Formula & Symmetry & Case & Method & Remark & Result & lab value \\
\hline
Cu2CdGeS2Te2 & C2 & Cl substituting for Te, 1 in 8 & r2SCAN+SOC & - & computed largest energy gap near the Fermi level 0.438 eV; computed highest occupied to lowest unoccupied eigenvalue gap 0.000 eV & - \\
Ta₄WSe₁₀ & Cm & ultrathin sheet, 1 ML & r2SCAN+D3(BJ) & - & computed VBM–CBM gap 0.00 eV & - \\
Ti6Bi2N & P-3m1 & (0001) surface, 4.8 Å film & vdW-DF2 & - & work function 4.23 eV & - \\
AlB₃P₂As₂ & P3m1 & - & DFT (PBEsol) & - & ΔH_f -0.08 eV per atom & - \\
VPd₂NiGe₂ (100) & P2₁/m & 18.6 Å thick & HSE06 hybrid DFT & doubtful: it includes the strain energy of another functional's geometry & γ_surf 0.94 J/m^2 & - \\
SrAuGa₂Sn (010) & Imm2 & 9.3 Å thick & AM05 & doubtful: it includes the strain energy of another functional's geometry & γ_surf 0.77 J/m^2 & - \\
LiAgCuPS₄ & Aem2 & - & r2SCAN meta-GGA & - & Ag₂CuPS₄–Li₂CuPS₄ mixing energy (Aem2 endmembers as reference) 4.165 meV per atom & - \\
W₃TaMo₂Al₂ & Pmm2 & - & HSE06 hybrid DFT & - & V/N 15.5 Å³ per atom & - \\
Co₄Pd₅Ni₄ & I4/m & - & PET-OMat-S (machine-learned potential) & - & stiffness matrix element C44 104.4 GPa; maximum zone-centre vibrational frequency of the computational cell 248.7 cm⁻¹; ν_VRH 0.318; longitudinal wave velocity of the polycrystalline aggregate 5.094 km s⁻¹; transverse acoustic velocity v_T in polycrystalline form 2.633 km s⁻¹; elastic Debye temperature θ_D 376.2 K & - \\
MgGaAs (001) & C2 & 7.5 Å thick & MACE-MPA-0 (machine-learned potential) & doubtful & γ_surf 0.35 J/m^2 & - \\
Ti₂Pt₂InBi (110) & I4̄2d & 4.4 Å thick & HSE06 hybrid DFT & - & IP 4.23 eV & - \\
scandium monotelluride (110) & P4/nmm & 5.6 Å thick & r2SCAN meta-GGA & - & electronic density of states near the Fermi level (within about 0.2 eV) 0.655 states/eV per atom & - \\
Cd₄Zn₃SeTe₆ & R3m & neutral tellurium vacancy (site 4 of 6), 42-atom host supercell & r2SCAN meta-GGA & - & computed largest energy gap near the Fermi level 0.885 eV; computed highest occupied to lowest unoccupied eigenvalue gap 0.885 eV & - \\
YScPt (101̄0) & P6̄2m & 18.3 Å thick & r2SCAN meta-GGA & - & work function 2.85 eV & - \\
Hf₂RuZn & P4/mmm & neutral antisite zinc on the ruthenium sublattice, 32-atom simulation cell, with respect to the elemental phases & r2SCAN meta-GGA & - & defect formation energy 1.22 eV & - \\
CsYSnCl₆ & P312 & - & DFT (PBEsol) & doubtful & harmonic average of the effective mass of holes over crystal directions 5.671 m₀ & - \\
SnSe₅ & C2/m & ultrathin sheet, 4 monolayers & r2SCAN+D3(BJ) & - & cleaving energy 0.37 J/m^2 & - \\
LiRuF₆ & P312 & neutral lithium self-interstitial, 24-atom host supercell & HSE06 hybrid DFT & - & net μ_spin per cell 8 μB & - \\
Ag₄SnSe₅ (001) & I4/m & 8.2 Å thick & DFT-LDA & - & work function 5.15 eV & - \\
FeSi2 & P4/mmm & (001) surface, 20.4 Å film & HSE06 hybrid DFT & doubtful: it includes the strain energy of another functional's geometry & γ_surf 2.36 J/m^2 & - \\
Sc₄TiAl₃ & P4/mmm & neutral titanium vacancy, 32-atom host supercell & HSE06 hybrid DFT & - & electronic density of states near the Fermi level (within about 0.4 eV) 0.387 states/eV per atom; spin polarisation near the Fermi level -4.16 %; net μ_spin per cell 9.614 μB; max. atomic spin moment m_s 1.925 μB & - \\
TiW2NbSe8 & P-6m2 & neutral Nb-on-W antisite, 36-atom cell & GFN1-xTB (tight binding) & doubtful: it relaxed to a cell whose proportions differ from the given one's by over 8% & electronic density of states near the Fermi level (within about 0.4 eV) 0.694 states/eV per atom & - \\
Sr2MgGa7 & P-4m2 & neutral Ga vacancy (site 4 of 5), 30-atom cell, from the pure elements & HSE06 hybrid DFT & doubtful: it includes the strain energy of another functional's geometry & defect formation energy 1.22 eV & - \\
CoPdNi₂ & P4/mmm & - & HSE06 hybrid DFT & - & electronic density of states near the Fermi level (within about 0.2 eV) 0.494 states/eV per atom; spin polarisation near the Fermi level -54.10 %; max. atomic spin moment m_s 2.247 μB & - \\
Ta₂WMoC₄ & P3m1 & - & MACE-MPA-0 (machine-learned potential) & - & stiffness matrix element C44 89.35 GPa; ν_VRH 0.337; longitudinal wave velocity of the polycrystalline aggregate 6.463 km s⁻¹; transverse acoustic velocity v_T in polycrystalline form 3.203 km s⁻¹; elastic Debye temperature θ_D 482.7 K & - \\
Cs2WBr6 & Fm-3m & - & DFT (PBEsol) & - & V/N 32.6 Å³ per atom & volume 34.34 Å³/atom (diffraction) \\
orthorhombic TlO₄Cl (010) & Pnma & 8.6 Å thick & HSE06 hybrid DFT & - & IP 8.33 eV & - \\
SrRuGe₃ & I4mm & substitutional copper on the ruthenium site, 1 out of 5 & optB88-vdW & doubtful: it includes the strain energy of another functional's geometry & substitution energy 0.18 eV & - \\
Y2NiZn & Fm-3m & Cu substituting for Ni, 1 in 8 & r2SCAN meta-GGA & - & substitution energy 0.16 eV & - \\
LuYO4 & Cm & (010) surface, 7.3 Å film & HSE06 hybrid DFT & - & γ_surf 1.40 J/m^2 & - \\
La₂FePdO₆ (112̄0) & R3̄ & 8.5 Å thick & DFT (PBEsol) & not the ground state & max. atomic spin moment m_s 2.932 μB & - \\
Cu₂SiS₃ (100) & Cmc2₁ & 16.2 Å thick & DFT (PBEsol) & - & electron affinity (EA) 3.69 eV & - \\